First-principles data

At the DFT-PBE level, WRuSi4 [C2/m] (remark: doubtful: it includes the strain energy of another functional's geometry) shows a ΔHf of -0.27 eV atom⁻¹. At the DFT-PBE level, NaCl-type ScSb shows a ΔHf of -0.94 eV atom⁻¹. Experimentally, it has a formation enthalpy of -224 kJ/mol (298 K, direct synthesis calorimetry). According to MACE-MPA-0+D3(BJ) (machine-learned potential), monoclinic Pb3Hf2TiO9 [Pm] has a ΔHf of -2.69 eV atom⁻¹. At the DFT (LDA) level, tetragonal Sr2ZrRuO6 [P4/mmm] (remark: doubtful: it includes the strain energy of another functional's geometry) shows a ΔHf of -3.00 eV atom⁻¹. According to DFT-PBE, CaMnS3 [I4/m] has a ΔHf of -1.03 eV atom⁻¹. At the DFT (r2SCAN) level, monoclinic GeCTe4 [C2] (remark: doubtful: it includes the strain energy of another functional's geometry) shows a ΔHf of 0.52 eV atom⁻¹. According to DFT (LDA), hexagonal ZnS [P63/mmc] (starting from the NiAs-type structure) (remark: doubtful: it includes the strain energy of another functional's geometry) has a ΔHf of -0.60 eV atom⁻¹. Measurements on ZnS (phase not stated) find a formation enthalpy of -205.6 kJ/mol (298 K). At the MACE-MPA-0 (machine-learned potential) level, rhombohedral WMoS2Se2 [R3m] (remark: doubtful: it includes the strain energy of another functional's geometry) shows a ΔHf of -0.69 eV atom⁻¹. According to DFT-PBEsol, CdHg2Zn3O6 [Cm] has a ΔHf of -0.97 eV atom⁻¹. According to WC, rhombohedral PdNi [R-3m] (remark: doubtful: it includes the strain energy of another functional's geometry) has a ΔHf of 0.09 eV atom⁻¹. At the DFT-PBEsol level, monoclinic W2HfSi6 [C2/m] shows a ΔHf of -0.41 eV atom⁻¹. At the DFT (r2SCAN) level, monoclinic BiSbS3 [C2/m] (remark: doubtful: it includes the strain energy of another functional's geometry) shows a ΔHf of -0.32 eV atom⁻¹. According to DFT-PBEsol, tetragonal BeSeO4 [I-4] has a ΔHf of -1.39 eV atom⁻¹. In experiments on BeSeO4 (phase not stated), the formation enthalpy is -884.6 kJ/mol, or -1.528 eV/atom (single crystal, 298.15 K, solution calorimetry). At the rev-vdW-DF2 level, trigonal LiAuB2C2 [P-3m1] shows a ΔHf of 0.00 eV atom⁻¹. At the vdW-DF2 level, monoclinic Mg3GeO4 [Cm] (remark: doubtful: it includes the strain energy of another functional's geometry) shows a ΔHf of -2.45 eV atom⁻¹. According to PET-OMat-S (machine-learned potential), rhombohedral AuCu5Cl6 [R3] has a ΔHf of -0.43 eV atom⁻¹. At the DFT (r2SCAN) level, LiBeP [P4/nmm] (remark: doubtful: it includes the strain energy of another functional's geometry) shows a ΔHf of -0.68 eV atom⁻¹. At the PBEsol+D3 level, trigonal Ba2OTe [P3m1] shows a ΔHf of -1.78 eV atom⁻¹. At the MACE-MPA-0 (machine-learned potential) level, monoclinic TiNbN2 [C2/m] shows a ΔHf of -1.39 eV atom⁻¹. According to DFT-PBEsol, rhombohedral MgCuSnGeO6 [R3] has a ΔHf of -1.70 eV atom⁻¹. According to DFT-PBEsol, orthorhombic Ti6BC3 [Amm2] has a ΔHf of -0.60 eV atom⁻¹. At the DFT (r2SCAN) level, kesterite Cu2ZnSnSe4 shows a ΔHf of -0.48 eV atom⁻¹. Experiment gives it a formation enthalpy of -391.91 kJ/mol (298 K, calorimetry from elements). At the DFT-PBEsol level, Ti2NbN3 [Cmmm] shows a ΔHf of -1.71 eV atom⁻¹. According to LAK, cubic HfPt5 [F-43m] (remark: doubtful: it includes the strain energy of another functional's geometry) has a ΔHf of -0.57 eV atom⁻¹.